Computed values

- V2WO7 in P6_3/mmc, hexagonal: r2SCAN+U+rVV10 (remark: the magnetic order is undecided) magnetic moment 0.0 μB/atom
- Zr3TaMn3 in P6mm, hexagonal: r2SCAN meta-GGA volume 18 Å³/atom
- InSnSiSb in P3: r2SCAN+rVV10 density 5.19 g/cm³, energy above competing phases 80 meV/atom, cohesive energy 3.45 eV/atom, states at Fermi level 0.05 per eV per atom
- CeMnInCl6 in P42nm: a test of r2SCAN+U's magnetic order (no splitting calculated) (remark: not an altermagnet) mean altermagnetic splitting in HSE06 0.000 eV
- GeNbO in C2/m, monoclinic: r2SCAN meta-GGA theoretical band gap 0.0 eV
- TaMoCrC in P2_1/c, monoclinic: r2SCAN meta-GGA volume 13 Å³/atom
- CuMnAsO4 in Cmcm, start: HSE06: DFT (HSE06) band gap of the HSE06 run from which G0W0 starts 1.89 eV
- Zr3Co2Pd2In2Sb in I-4m2, tetragonal: BEEF-vdW density 8.04 g/cm³, states at Fermi level 0.58 per eV per atom
- Zr8NbPb3C6 in P6_3/mcm, hexagonal: r2SCAN meta-GGA density 8.47 g/cm³, energy above competing phases 10 meV/atom, cohesive energy 6.73 eV/atom, states at Fermi level 0.29 per eV per atom
- rhombohedral Al4C3: diffusion Monte Carlo on cohesion (with LDA's fixed nodes, against r2SCAN) correction by diffusion Monte Carlo to the cohesive energy -0.02 eV per atom
- La2CuAlO6 (211) surface in P2_1/c, monoclinic: r2SCAN+U surface energy 1.3 J/m2
- SrFe4Sb12 in Im-3: r2SCAN meta-GGA magnetic moment 0.0 μB/atom
- TlRuO3 in R-3: r2SCAN meta-GGA largest atomic moment 1.35 μB, magnetisation 0.00 T, lead of parallel spins over the best other order -253.2 meV per magnetic atom
- InGaTiO5 in Pnma, orthorhombic: r2SCAN+U theoretical least direct gap 3.06 eV
- SnTe2 in P-3m1, trigonal: r2SCAN+rVV10 density 6.41 g/cm³, cohesive energy 2.97 eV/atom, states at Fermi level 0.322 per eV per atom
- Mn2FeSbO6 (0001) surface in R3, rhombohedral: r2SCAN+U surface energy 0.8 J/m2
- RbZnAlF6 in Imma, orthorhombic: r2SCAN meta-GGA density 3.85 g/cm³, energy above competing phases 9 meV/atom, cohesive energy 4.53 eV/atom
- BaAl2ZrO6 in P-1, triclinic: r2SCAN meta-GGA density 4.64 g/cm³, energy above competing phases 23 meV/atom, cohesive energy 6.63 eV/atom
- LiBeBi in P6_3mc, hexagonal: r2SCAN+rVV10 volume 18 Å³/atom
- Bi2O3 in P-421c: r2SCAN meta-GGA volume 17 Å³/atom [experiment: volume 16.91 Å³/atom (diffraction)]
- Rh6SbTe15 in R3: r2SCAN meta-GGA formation energy -0.4 eV/atom
- NiMnO3 in Pnnm, orthorhombic: r2SCAN+U shear modulus 80 GPa, Young's modulus 205 GPa
- YZrIrO6 in Pbca, orthorhombic: r2SCAN meta-GGA theoretical least direct gap 0.59 eV
- Sr2ZnI6 in Pc, monoclinic: r2SCAN meta-GGA theoretical band gap 3.2 eV
- Y2Cu3As4 in P4mm, tetragonal: r2SCAN+rVV10 formation energy -0.7 eV/atom
- Li2AgAs in Cmcm: r2SCAN+rVV10 formation energy -0.5 eV/atom
- Co2Sn2Ge in P-3m1: r2SCAN meta-GGA density 7.24 g/cm³, energy above competing phases 59 meV/atom, cohesive energy 3.95 eV/atom, states at Fermi level 0.35 per eV per atom
- Li6MgV3O3H6F23 in R3, rhombohedral, start: r²SCAN: G0W0 from r2SCAN least direct gap by G0W0 from r2SCAN 9.13 eV, excess of the least direct gap over the band gap by G0W0 from r2SCAN 0.00 eV
- Bi2SnS5 in C2/m, monoclinic: r2SCAN+rVV10 theoretical least direct gap 1.56 eV
- Mn5FeIr3 in Cmcm, orthorhombic: r2SCAN meta-GGA largest atomic moment 3.63 μB, magnetisation 0.00 T, size of the spin polarisation at Fermi level 0.00 %, lead of parallel spins over the best other order -213 meV per magnetic atom
- ZrMn2FeRh4Ga2 in C2/m, monoclinic: r2SCAN meta-GGA density 9.32 g/cm³, energy above competing phases 71 meV/atom, cohesive energy 5.02 eV/atom, states at Fermi level 0.38 per eV per atom
- CuAsF5 in P2_1/m, monoclinic: r2SCAN+rVV10 volume 13 Å³/atom